Computed values

PBEsol predicts that a neutral vacancy on the selenium sublattice (V_Se) (7-fold site) in K6MnSe4 in P63mc (44-atom supercell, elemental reference states) has a defect formation energy of 4.0 eV.
PET-OMat-S (machine-learned potential) gives ordered In0.2Al0.8 in I4/mmm an energy of formation of 0.1 eV per atom.
PBEsol gives a (110) film of Li2AgPb (t ≈ 9 Å, outermost Pb atoms replaced with Na) a density of states within about 0.2 eV of the Fermi level of 0.382 states/eV per atom.
LDA predicts that ordered In0.5Ga0.5N in I-42d has a calculated band gap of 0.3 eV. When In0.5Ga0.5N (alloy, wurtzite, P63mc) is measured, the band gap is 1.75 eV (film, 295 K, optical absorption).
PBEsol predicts that an YVO4(110) slab in I41/amd (10.0-Å-thick slab) has a surface energy of 0.8 J/m².
RPBE gives the (010) surface of TaW in Cmmm (9.2 Å film) a work function of 4.6 eV.
optB88-vdW gives a sheet of BN in Fmm2 (4 layers) a calculated smallest direct gap of 4.083 eV. In the lab, BN (hexagonal (layered), P63/mmc) shows a smallest direct gap of 6.42 eV (film, 300 K, photocurrent excitation spectroscopy).
PET-OMat-S (machine-learned potential) gives Ga3P2As in P3m1 a volume of 22 Å³ per atom.
MACE-MPA-0 (machine-learned potential) gives NiZnGa2 in P-3m1 a volume of 17 Å³ per atom.
LDA predicts that Fe2Co3Cu3 in P4mm (remark: doubtful: it includes the strain energy of another functional's geometry) has an energy of formation of 0.1 eV per atom.
PBE gives a neutral vacancy on the titanium sublattice (V_Ti) in ordered Hf0.5Ti0.5Si2 in Amm2 (30-atom host supercell) a density of states within about 0.4 eV of the Fermi level of 0.255 states/eV per atom.
LDA predicts that Hf3MoN4 in Pmn21 has a lattice constant a of 5.693 Å, a lattice constant b of 5.970 Å and a lattice constant c of 5.156 Å.
PBEsol gives Ta3Nb2VC3 in P3m1 a density of states within about 0.4 eV of the Fermi level of 0.427 states/eV per atom.
PBEsol gives ordered Sc0.625Al0.25In0.125N in Cmm2 a hole mass (harmonic mean over directions) of 0.493 m_e and an energy of mixing from Sc5Al3N8 and Sc5In3N8 in the Cmm2 structure of 32.19 meV/atom.
MS2 gives an ordered Sn0.5Ge0.5O2(001) slab in I41/a (8.0-Å-thick slab) an electron affinity of 6.4 eV.
r2SCAN+rVV10 predicts that a ZrWN2(11-20) slab in P-6m2 (3.6-Å-thick slab) has a work function of 3.0 eV.
PBEsol gives ordered In0.8Al0.2As0.4P0.4Sb0.2 in C2 a mean distance from P to its 4 nearest neighbours of 2.517 Å and a mean distance from As to its 4 nearest neighbours of 2.596 Å.
PBEsol gives CdGeN2 in P3m1 a volume of 13 Å³ per atom.
PBEsol predicts that the (11-20) surface of MoSiC2 in P63mc (7.7 Å film) has a calculated band gap of 0.0 eV.
r2SCAN predicts that a neutral vacancy on the tin sublattice (V_Sn) in ordered Sn0.0625Ge0.8125Si0.125 in P3m1 (64-atom supercell, elemental reference states) (remark: doubtful: it includes the strain energy of another functional's geometry) has a defect formation energy of 2.3 eV.
PBE gives L12 La3In an energy of formation of -0.3 eV per atom.
MACE-MPA-0 (machine-learned potential) gives HfSnSe3S in P1 (remark: doubtful: it relaxed to a cell whose proportions differ from the given one's by over 8%) a bulk modulus of 39 GPa.
r2SCAN+D4 gives cotunnite-type CaH2 in Pnma a volume of 12 Å³ per atom. Experiment gives CaH2 (Pnma) a volume of 12.25 Å³/atom (150 K, diffraction).
rev-vdW-DF2 predicts that GeBi2SeTe3 in R3m has a lattice constant a of 4.290 Å, a lattice constant c of 39.86 Å, a density of 7.468 g/cm³, a mean distance to the nearest neighbour of 2.982 Å and a mean spacing of the layers of 13.29 Å.
LDA predicts that a rock-salt CaO(001) slab in Fm-3m (14.2-Å-thick slab) has an ionization potential of 4.4 eV.
PBEsol gives a Sc2SnO5(001) slab in Cmcm (15.7-Å-thick slab) a mean distance to the nearest neighbour of 2.001 Å, a distance between the film's outermost nuclei of 13.72 Å and a shortest distance between two atoms of 1.847 Å.
PBE+D3(BJ) predicts that Mg2Cd2Zn2S5O in Cm has a mean electron mass of 0.20 electron masses.
HSE06 predicts that ordered Ga0.5Al0.5N in Cm (-3.6% biaxial strain in the (100) plane (hexagonal {0001})) has a calculated widest gap near the Fermi level of 4.287 eV and a calculated gap between filled and empty levels of 4.287 eV.
PBEsol predicts that an aluminum substitutional on zinc (Al_Zn) (site 4 of 4) in Zn3S2Se in R3 (substituted fraction x = 1/12) has a lattice constant a of 6.712 Å, a lattice constant c of 18.99 Å, a mean distance from the doped site to its 4 nearest neighbours of 2.309 Å and a change in volume per atom of 1.471 %.
LDA gives a sheet of HfVS4 in P2/m (1L) a density of states within about 0.2 eV of the Fermi level of 0.595 states/eV per atom, a spin polarisation near the Fermi level of 53.69 % and a largest spin moment on one atom of 0.755 μB.
PBEsol predicts that a neutral vacancy on the palladium sublattice (V_Pd) (site 1 of 2) in PdSeS in P21/c (24-atom host supercell) has a mean outward shift of the defect site's first shell of neighbours of 0.086 Å and a largest shift of a host atom of 0.336 Å.
rigid-ion Morse (force field) gives an ordered Zr0.5Ti0.5O2(100) slab in C2/m (5.2-Å-thick slab) (remark: doubtful) a surface energy of 1.3 J/m².